Simulation summary

Zn3Mg2Se5 (R3m, rhombohedral) / AM05 / elastic stiffness c13 34.10 GPa / elastic stiffness c33 95.63 GPa / elastic stiffness c44 16.95 GPa / Poisson's ratio (Voigt–Reuss–Hill average) 0.331 / v_L (polycrystal) 4.321 km s⁻¹ / transverse elastic wave velocity in the polycrystal 2.171 km s⁻¹
LiCo6B4 (P-6m2) / WC / net spin moment 0.11 μB/atom
MoZrK2S6 (P4/mmm, tetragonal), at 6 GPa / LAK (remark: doubtful) / electronic density of states near the Fermi level (within about 0.2 eV) 0.375 states/eV per atom
cubic bismuth ferrite / revPBE / electronic density of states near the Fermi level (within about 0.2 eV) 0.473 states/eV per atom / DOS spin polarization near E_F -51.02 % / largest single-site spin moment (m_max) 3.110 μ_B / relative energy vs. the Pnma polymorph 111.1 meV/atom [experiment: BiFeO3 (R3c): ordered moment = 3.9 μB (for Fe, give or take 0.2, including the spin that spreads onto neighbouring oxygen, at 5 K, by inelastic neutron scattering, on a single crystal)]